crystal & space group & system & functional & remark & result & observed \\
\hline
TaNbSn & I4mm & - & PET-OMat-S (machine-learned potential) & without LO-TO splitting & maximum zone-center phonon frequency (no LO-TO splitting) 206 1/cm & - \\
YSc3Ag4 & P4/mmm & - & DFT-r2SCAN & - & density 6.502 g/cm³; mean nearest-neighbour distance 2.975 Å; a-axis lattice constant 4.896 Å; length of lattice vector c 6.981 Å; Ag-site bond length averaged over the 14 nearest neighbours 3.207 Å & - \\
BaSrNi4 & Immm & - & DFT-PBEsol & - & bulk modulus K 69 GPa & - \\
MoO3-II & P21/m & +3% biaxial strain in the (001) plane & rVV10 & - & lowest zone-center optical phonon frequency (negative if imaginary) 96.54 1/cm & - \\
YAsV2O8 & I-4m2 & - & vdW-DF3-opt2 & - & electron band mass 1.51 m0 & - \\
Sr2CrWO6 & I4/m & - & DFT-HSE06 & - & formation energy per atom -2.60 eV per atom & - \\
Ba3InO4F & I4/mcm & - & DFT-PBEsol & - & electron band mass 0.44 m0 & - \\
SnPb3CGe3 & P3m1 & - & DFT-PBEsol & without LO-TO splitting & maximum zone-center phonon frequency (no LO-TO splitting) 443 1/cm & - \\
MnCo2Sn & Fm-3m & - & MN15-L & - & net magnetization 1.46 μB/atom & saturation moment per atom 1.27 μB (saturation magnetisation) \\
Pb3CdTe4 & C2/m & - & DFT-r2SCAN & - & electron band mass 0.17 m0 & - \\
HgO & P3221 & - & rVV10 & - & V/N 17.1 A^3/atom & HgO (Imm2): volume 16.13 Å³/atom (diffraction) \\
RbNaMgO2 & C2/c & - & DFT-HSE06 & - & calculated min. direct gap 4.261 eV & - \\
Rh2ZnAl & Fm-3m & - & MACE-MPA-0 (machine-learned potential) & - & V/N 13.7 A^3/atom & - \\
AgCuZn2 & Pmmn & lattice fixed to that of PdCuZn2 & DFT-HSE06 & - & D(E) averaged from about 0.4 eV below to about 0.4 eV above EF 0.220 states/eV per atom & - \\
CoNi3 & R-3m & +1.6% biaxial strain in the (0001) plane & DFT-r2SCAN & - & a-axis lattice constant 2.492 Å; length of lattice vector c 24.06 Å; density 9.043 g/cm³; mean nearest-neighbour distance 2.466 Å; shortest Co–X distance (X in the first shell) 2.464 Å; longest Co–X distance (X = first-shell neighbor) 2.492 Å & - \\
Ti2C & P-3m1 & - & DFT-PBEsol & - & ρ(300 K) 21.6 uOhm cm & - \\
NiPSe & P3m1 & - & DFT (LDA) & without LO-TO splitting & maximum zone-center phonon frequency (no LO-TO splitting) 322 1/cm & - \\
HgIn4As4S & R3m & - & TASK & - & calculated min. direct gap 0.472 eV & - \\
Ga2SiS & I-42d & - & DFT-HSE06 & - & maximum zone-centre phonon frequency ω_max of the modelled cell 413.7 1/cm & - \\
Rh3Ir & Pm-3m & under uniaxial strain of +3% in the [001] direction & PET-OMat-S (machine-learned potential) & - & E_strained − E_unstrained 12.19 meV atom⁻¹; longitudinal stress in uniaxial tension (+) or compression (−) 9.247 GPa & - \\
Ni2CuZn & C2/m & - & DFT-HSE06 & doubtful & lowest zone-center optical phonon frequency (negative if imaginary) -153.2 1/cm & - \\
TaWIr6 & P4/mmm & - & DFT-PBEsol & - & D(E) averaged from about 0.2 eV below to about 0.2 eV above EF 0.421 states/eV per atom; G_VRH 236.5 GPa; aggregate Young's modulus Y (VRH) 584.5 GPa; C11 704.3 GPa; C12 155.2 GPa; C13 243.9 GPa & - \\
Na3HF2 & Immm & under uniaxial strain of -0.8% in the [001] direction & DFT-HSE06 & - & calculated band gap 5.93 eV & - \\
Ag2GaBS4 & I-4 & - & optB88-vdW & doubtful: it includes the strain energy of another functional's geometry & formation energy per atom -0.50 eV per atom & - \\